First-principles data

## Mo3W2NbC6 [P3m1], [11-20] axis strained uniaxially by +1.5%
r2SCAN meta-GGA results
a-axis lattice constant: 2.933 Å
unit cell dimension c: 17.01 Å
ρ: 10.64 g/cc
avg. NN distance rNN: 2.192 Å
shortest Mo nearest-neighbour distance: 2.164 Å
maximum distance from Mo to its first-shell neighbors: 2.230 Å

## Al4As3Sb [Cm], +1% biaxial strain in the (010) plane
SevenNet-l3i5+D3(BJ) (machine-learned potential) results
mean atomic volume: 24.9 Å3/atom

## Zn6P3As [R-3m]
PET-OMat-S (machine-learned potential) results
mean atomic volume: 19.3 Å3/atom

## Pt2Co3Fe5 [P4/mmm]
MACE-MPA-0 (machine-learned potential) results
lowest zone-center optical phonon frequency (negative if imaginary): 60.24 1/cm

## SnSi4C3Ge2 [P3m1], under 2.5 GPa
DFT (PBEsol) results
a-axis lattice constant: 3.437 Å
unit cell dimension c: 14.60 Å
ρ: 4.585 g/cc
avg. NN distance rNN: 1.999 Å
shortest Si nearest-neighbour distance: 1.858 Å
maximum distance from Si to its first-shell neighbors: 2.053 Å

## WMoSeTe3, sheet
HSE06 hybrid DFT results
remark: doubtful
electron affinity: 3.52 eV

## IrWO6 [P4/mmm], [001] axis strained uniaxially by -1.2%
PET-OMat-S (machine-learned potential) results
ΔE vs. the undeformed cell: 4.213 meV/atom
σ (uniaxial, tension positive): -6.957 GPa

## In3ScBi2N6 [C2]
rSCAN results
computed electronic band gap: 0.71 eV

## Mg2SnSiN4 [I-4]
GLLB-SC results
computed direct band gap: 4.198 eV

## YLuAl2O6 [P-3m1], +2.4% uniaxial strain along [0001]
DFT (PBEsol) results
mean atomic volume: 11.6 Å3/atom

## Co2Fe5 [Fmmm], biaxial ε∥ = +1.6%, (001) plane
DFT (PBEsol) results
maximum distance from Fe to its first-shell neighbors: 2.461 Å
strain perpendicular to the (001) plane: -1.173 %

## ZrSnBa2O6 [P4/mmm]
revPBE results
computed electronic band gap: 2.41 eV
observed: BaZr0.5Sn0.5O3 (alloy, Pm-3m): band gap = 4.2 eV (UV-vis diffuse reflectance at room temperature)